Calculated properties

Compound  Symmetry  System  Theory  Remark  Result  observed
AlCaH6Na  F-43m  -  DFT (PBEsol)  -  ΔHf -0.30 eV/atom  -
Rb2InBiBr5Cl  P1  -  hybrid DFT (HSE06)  -  ΔHf -1.33 eV/atom  -
Al5As2N2Sb  R3m  -  DFT (PBEsol)  -  ΔHf -0.30 eV/atom  -
RhTaZn2  P4mm  -  DFT (PBEsol)  -  cell volume per atom 14.6 Å^3/atom  -
Al2In2N5Sc  R3m  -  HLE17  -  electron band mass 0.25 m₀  -
Hf2GaN  R3m  -  OFR2  -  N(E) within ~0.2 eV of EF 0.330 states/eV per atom; avg. Fermi velocity vF 5.364 10⁵ m/s  -
CoGaMn2  F-43m  +2.4% (111) biaxial strain  DFT (r2SCAN)  -  frequency of the lowest Γ-point optical mode (negative values denote imaginary frequencies) 142.6 cm-1  -
BGa3P4  P-4m2  +2.25% (001) biaxial strain  DFT (r2SCAN)  -  frequency of the lowest Γ-point optical mode (negative values denote imaginary frequencies) 96.79 cm-1  -
NbNi3  Pmmn  -1% [010] uniaxial strain  r²SCAN+rVV10  -  cell volume per atom 11.9 Å^3/atom  unstrained NbNi3 (Pmmn): volume = 12.44 Å³/atom (diffraction)
ScGe  Pnma  -  hybrid DFT (HSE06)  doubtful: it includes the strain energy of another functional's geometry  ΔHf -0.89 eV/atom  -
As2Cd2CsK  P4mm  -  PET-OMAD-S (machine-learned potential)  -  elastic constant C44 11.73 GPa; νH 0.230; longitudinal sound velocity vl (polycrystalline) 2.778 km s⁻¹; polycrystalline transverse sound velocity 1.646 km s⁻¹; elastic-constant Debye temperature TD 176.3 K  -
AgBaFSe  P4/nmm  +1% [100] uniaxial strain  DFT (r2SCAN)  -  calculated direct band gap 1.724 eV  -
AlInSb2  P3m1  -  N12  -  cell volume per atom 31.6 Å^3/atom  -
Hg7Se4Te3  R3m  -  MACE-MPA-0 (machine-learned potential)  -  cell volume per atom 26.7 Å^3/atom  -
C5Si4Ti  R3m  -  HISS  -  calculated VBM–CBM gap 2.00 eV  -
CsH5K3Na  Cm  -  DFT (PBEsol)  -  ω_max(Γ) of the simulation cell 775.4 cm-1  -
AlCr2Mn3  P4/mmm  +1.5% (001) biaxial strain  MS-B86bl  -  N(E) within ~0.2 eV of EF 0.443 states/eV per atom; E_strained − E_unstrained 6.389 meV atom⁻¹; average of the two in-plane principal stresses (tension taken as positive) 6.540 GPa  -
Mo4TaV3  Pmmm  -  hybrid DFT (HSE06)  -  calculated VBM–CBM gap 0.00 eV  -
As2KTa  I-42d  +1.6% (001) biaxial strain, out-of-plane dimension fixed  DFT (PBEsol)  -  frequency of the lowest Γ-point optical mode (negative values denote imaginary frequencies) 20.32 cm-1  -
CdHg2S4Zn  Cm  -  GW (G0W0@HSE06)  -  calculated VBM–CBM gap 1.50 eV  -
Hf3Si2  P4/mbm  -2% (110) biaxial strain  MACE-MPA-0 (machine-learned potential)  -  E_strained − E_unstrained 13.05 meV atom⁻¹; average of the two in-plane principal stresses (tension taken as positive) -6.131 GPa  -
TiAu4Al3  P4/mmm  -  HSEsol  -  calculated VBM–CBM gap 0.00 eV  -
BaO3Sb  R-3  -  HISS  -  cell volume per atom 15.0 Å^3/atom  -
As2Mg2PSbSi2  C2  +3% (001) biaxial strain, out-of-plane dimension fixed  DD-RSH-CAM  -  calculated VBM–CBM gap 1.55 eV  -